Computed values

TiW₆ in Fmmm, #69 / PET-OMAD-S (machine-learned potential) / formation energy -0.01 eV/atom
LaRu₃Si₂ in P6/mmm, #191 / GGA-PBEsol / cell parameter a 5.611 angstrom / c-axis lattice parameter 3.592 angstrom / mass per unit volume 8.448 g/cc / mean distance to the closest neighbouring atom 2.555 angstrom [experiment: a = 5.676, c = 3.558 Å (powder XRD at room temperature)]
ordered In₀.₆Ga₀.₄Sb in R3m, #160 / MACE-MPA-0 (machine-learned potential) / average volume per atom 33.6 Å^3/atom
KNaGa₂O₄ in P1̄, #2 / WC / effective mass of electrons 0.30 mₑ
Co₂Ni₉ZnO₁₆ in P4̄m2, #115 / r²SCAN / maximum site-projected spin moment 2.890 μB
GeSi₂O₆ in C2, #5, +1.5% uniaxial deformation along [010], cell otherwise fixed / rigid-ion Morse (force field) / strain energy 0.683 meV atom⁻¹ / axial stress under uniaxial loading (tensile positive) 1.063 GPa
MoS₂, atomically thin sheet / PW91 / calculated E_g (direct) 1.661 eV
GaAlNP in P3m1, #156 / GGA-PBE / cell parameter a 3.491 angstrom / c-axis lattice parameter 5.858 angstrom / mass per unit volume 3.806 g/cc / mean distance to the closest neighbouring atom 2.080 angstrom / smallest first-neighbour distance of aluminum 2.065 angstrom / longest Al bond length in the first coordination shell 2.065 angstrom
tetragonal HfO₂, 3 GPa / LDA / relative volume variation -1.297 %
SnZn3O4 in P3m1 / GGA-PBEsol / cell parameter a 3.276 angstrom / c-axis lattice parameter 11.38 angstrom / mass per unit volume 5.951 g/cc / mean distance to the closest neighbouring atom 2.008 angstrom
CoNiAl₂ in Pm, #6, (001)-plane biaxial strain: +1.6% / LAK / calculated band gap 0.00 eV
ordered Sc₀.₅In₀.₅N in P4/nmm, #129 / GGA-PBE / bulk modulus 177 GPa